[r²SCAN+SOC] Ta₃B₄ [Immm], Pb_{Ta} center (7-fold site), 1-in-15 replacement (remark: doubtful: it includes the strain energy of another functional's geometry): substitution energy = 7.5 eV
[WC] chalcopyrite (copper iron sulfide) (remark: not the ground state; doubtful): computed VBM–CBM gap = 0.0 eV; vs lab value: band gap = 0.53 eV
[GAM] SnBa₄F₁₀(101) [I4/m], 10.3 Å thick: computed direct gap Eg,dir = 4.228 eV
[vdW-DF-C09] Mo₇Nb [R3̄m], neutral Bᵢ center, 32-site supercell: density of states within about 0.4 eV of the Fermi energy = 0.609 states/eV per atom
[DFT-PBEsol] Ir₂ThGe₂ [Cmme], Sn_{Ge} center (5-fold site), 1-in-12 replacement: density of states within about 0.4 eV of the Fermi energy = 0.515 states/eV per atom
[DSH] SiO₂ (silica) [C2], vanadium replacing Si (site 4 of 4), with 12.5% vanadium (remark: doubtful): computed maximum gap around the Fermi energy = 8.609 eV; vs lab value: undoped SiO2 (phase not stated): band gap = 9.0 eV (300 K)
[DFT-PBEsol] Ga₂Zn₂Ca₂Sr [R3̄m], neutral Va_{Zn} center, 28-site supercell: density of states within about 0.4 eV of the Fermi energy = 0.491 states/eV per atom
[BLYP] Al₃CuRu(110) [I4mm], 8.8 Å thick (remark: doubtful): density of states within about 0.2 eV of the Fermi energy = 0.394 states/eV per atom
[DFT-r2SCAN] CoFe₅Hf₆(001) [Immm], 13.2 Å thick (remark: doubtful): work function Φ = 4.5 eV
[DFT-r2SCAN] Pt₃V, (001) slab, ~9 Å thick ({0001} of the parent hexagonal lattice), outermost Pt replaced by Ni (remark: doubtful): magnetic moment per atom = 0.1 Bohr magnetons per atom
[DFT-HSE06] Cu₂SiS₃ [Fdd2]: volume per atom = 18 Å^3/atom
[mBEEF] Ti₃LiO₆ [R3], neutral Va_{Ti} center (site 2 of 3), 40-site supercell: net spin magnetisation per cell = 0.000 Bohr magnetons, highest spin magnetic moment among all atomic sites = 0.000 Bohr magnetons
[DFT-HSE06] Al₂Ga₃As₃Sb₂(010) [Cm], 8.3 Å thick: computed VBM–CBM gap = 1.4 eV
[rev-vdW-DF2] Co₆NbTi [P6̄m2] (remark: doubtful: the average over energy may be far from the value at the Fermi level itself, and can even change the other way): density of states within about 0.4 eV of the Fermi energy = 1.266 states/eV per atom
[SG4] Zn₂MgRb₂Se₄ [C2/m]: computed maximum gap around the Fermi energy = 1.861 eV, computed E_LUMO − E_HOMO = 1.861 eV
[DFT-r2SCAN] Pt₂Se₃Te [C2/m], Sb_{Pt} center (next to 5 Se and 1 Te), 1-in-12 replacement: density of states within about 0.4 eV of the Fermi energy = 0.267 states/eV per atom
[HISS] Al₂Cr(001) [I4₁/amd], 17.3 Å thick: computed VBM–CBM gap = 0.0 eV
[LAK] Ta2Si [I4/mcm], Au substituting for Si, 1 in 8 (remark: doubtful: it includes the strain energy of another functional's geometry): substitution energy = 2.2 eV
[DFT (LDA)] VTe₂H [R3m], neutral Va_{H} center, 28-site supercell: net spin magnetisation per cell = 0.992 Bohr magnetons, highest spin magnetic moment among all atomic sites = 0.275 Bohr magnetons
[SevenNet-0 (machine-learned potential)] MnNaKH₆ [F4̄3m]: formation energy from the elements = -0.1 eV/atom
[DFT-HSE06] Sn₃HfS₇Se [R3m], neutral Va_{S} center (site 2 of 3), 24-atom host supercell, chemical potentials taken from the elemental phases (remark: doubtful: it includes the strain energy of another functional's geometry): formation enthalpy = 1.3 eV
[PET-OMat-S (machine-learned potential)] Al [I4/mmm], In substituting for Al, 1 in 36: substitution energy = 0.7 eV
[vdW-DF2] Li2NiO6I [R3], Cu substituting for Ni, 1 in 4: density of states within about 0.4 eV of the Fermi energy = 0.269 states/eV per atom, near-EF spin polarization = 34.18 %, net spin magnetisation per cell = 4.744 Bohr magnetons, highest spin magnetic moment among all atomic sites = 0.812 Bohr magnetons
[DFT-PBEsol] HfZrAu2 [P4mm], neutral Hf vacancy, 32-atom cell, from the pure elements: formation enthalpy = 3.3 eV
[DFT-PBEsol] Cr₃C₂ (chrome carbide) [R3̄c], (0001) facet, 6.8 Å thick: IP = 5.9 eV
[DFT-PBEsol] In2BiTe [Cmcm], (001) surface, 12.4 Å film: computed VBM–CBM gap = 0.0 eV
[HISS] BiCu₃O₄ [Pm3̄n], neutral Hᵢ center, 32-site supercell: density of states within about 0.4 eV of the Fermi energy = 0.269 states/eV per atom
[mBEEF] monoclinic HfO2 [P21/c], (100) surface, 15.1 Å film (remark: doubtful: it includes the strain energy of another functional's geometry): γ_surf = 1.7 J m-2
[WC] In3Ga2AlSb6 [P2], neutral Al-on-Ga antisite, 24-atom cell, from the pure elements (remark: doubtful: it includes the strain energy of another functional's geometry): formation enthalpy = -0.1 eV
[DFT-HSE06] Fe3Ga2 [R-3m], (11-20) surface, 6.1 Å film (remark: doubtful: the cells may be in different spin or electronic states, so their differences needn't come from the stated change): magnetic moment per atom = 1.7 Bohr magnetons per atom
[DFT-PBEsol] ZnIrZr₂(010) [P2₁/m], 6.5 Å thick: work function Φ = 4.0 eV
[MACE-MPA-0 (machine-learned potential)] CoRhSrSi₂ [I4̄m2], neutral Va_{Co} center, 25-atom host supercell, chemical potentials taken from the elemental phases: formation enthalpy = 1.6 eV